{"formula": "orthorhombic Ac1 In4", "sg": "Imma, no. 74", "xc": "r2SCAN+rVV10", "total magnetic moment per atom [μB/atom]": 0.00}
{"formula": "monoclinic B4 Cs2 O9 Si1", "sg": "C2, no. 5", "xc": "DFT (r2SCAN)", "static relative permittivity": 6.7}
{"formula": "tetragonal Ba1 Nd2 S5 Zn1", "sg": "I4/mcm, no. 140", "xc": "DFT (r2SCAN)", "volume per atom [Å^3/atom]": 23.6, "expt.": "volume 23.24 Å³/atom (diffraction)"}
{"formula": "tetragonal Pd3 Rh1", "sg": "I4/mmm, no. 139", "xc": "DFT (r2SCAN)", "total magnetic moment per atom [μB/atom]": 0.65}
{"formula": "hexagonal Cr2 Ta1", "sg": "P6_3/mmc, no. 194", "xc": "DFT (r2SCAN)", "calculated band gap [eV]": 0.00}
{"formula": "hexagonal Mo1 Nb1 Te4", "sg": "P-6m2, no. 187", "case": "wavelength: 3540, thickness: 10", "xc": "DFT (r2SCAN)", "CIE a*": -3, "CIELAB b*": 2, "metric chroma (C*)": 4, "planar-surface αs [%]": 59, "T_vis (daylight, 10 nm thick film) [%]": 27, "hyperbolic bandwidth [eV]": 0.03}
{"formula": "trigonal Cl6 Li2 Ti1", "sg": "P-31m, no. 162", "xc": "hybrid DFT (HSE06)", "calculated band gap [eV]": 3.42}
{"formula": "orthorhombic ordered In0.5Ga0.5N", "sg": "Pmc2_1, no. 26", "xc": "hybrid DFT (HSE06)", "calculated smallest direct gap [eV]": 1.63, "density [g/cc]": 6.64, "ΔE vs. competing phases [meV per atom]": 70, "expt.": "In0.5Ga0.5N (alloy, wurtzite, P63mc): band gap 1.75 eV (film, 295 K, optical absorption)"}
{"formula": "Y3Pd4", "sg": "R-3", "xc": "DFT-PBEsol", "logarithmically averaged phonon energy ħω_log [meV]": 8.7, "λ × mean-squared phonon energy [meV²]": 33}
{"formula": "monoclinic Cd1 Hg2 Se3", "sg": "Cc, no. 9", "xc": "Boltzmann equation in r2SCAN", "remark": "without scattering by electrons", "lattice thermal conductivity anisotropy ratio κ_max/κ_min at room temperature (BTE, r2SCAN)": 1.15, "300 K lattice thermal conductivity (LTC) in the lowest-κ direction from r2SCAN Boltzmann transport calculations [W m⁻¹ K⁻¹]": 0.44, "r2SCAN BTE lattice thermal conductivity at room temperature, averaged over x, y and z [W m⁻¹ K⁻¹]": 0.48, "r2SCAN orientationally averaged lattice thermal conductivity κ_lat for 20 nm grains at room temperature [W m⁻¹ K⁻¹]": 0.31}
{"formula": "tetragonal Se4 Si1 Zn2", "sg": "I-4, no. 82", "case": "temperature: 300", "xc": "r2SCAN+rVV10", "c-axis phonon thermal conductivity κph at room temperature (Boltzmann transport equation, r²SCAN meta-GGA) [W m⁻¹ K⁻¹]": 6.32}
{"formula": "orthorhombic Te3 Y4 Zn1", "sg": "Cmmm, no. 65", "xc": "r2SCAN+rVV10", "hyperbolic bandwidth [eV]": 0.00, "metric chroma (C*)": 7, "lightness L*": 60.8, "CIE a*": 6, "CIELAB b*": 3, "lowest plasma energy Ep over electric-field directions [eV]": 2.23}
{"formula": "cubic Cu1 Ga1 Li2", "sg": "F-43m, no. 216", "xc": "DFT (r2SCAN)", "density [g/cc]": 4.61, "ΔE vs. competing phases [meV per atom]": -5, "energy of cohesion [eV per atom]": 2.72, "DOS at the Fermi level [per eV per atom]": 0.30}
{"formula": "orthorhombic Ge1 Li4 O4", "sg": "Cmcm, no. 63", "xc": "hybrid DFT (HSE06)", "calculated band gap [eV]": 6.22}
{"formula": "monoclinic Co1 Li4 Mn3 O16 P4", "sg": "Pm, no. 6", "xc": "r2SCAN+U", "total magnetic moment per atom [μB/atom]": 0.07}
{"formula": "rhombohedral ordered ScSe0.75S0.25", "sg": "R-3m, no. 166", "xc": "r2SCAN, at 300 K with vibrations", "equilibrium volume at room temperature (r2SCAN + phonons) [Å^3/atom]": 19.98}